Measurements on LiCl(H2O) (phase not stated) find a density of 1.8 g/cm³. LiCl·H$_2$O [Cmcm] was studied in r2SCAN+rVV10, where its density equals 1.86 g/cm³, its energy above competing phases equals -24 meV/atom and its cohesive energy equals 3.61 eV/atom.
Measurements on NaClO4 (Cmcm) find a volume of 13.58 Å³/atom (diffraction). Within HSE06 hybrid DFT, sodium perchlorate [P$\bar{4}$3m] is found to have a volume of 14.0 Å³ per atom.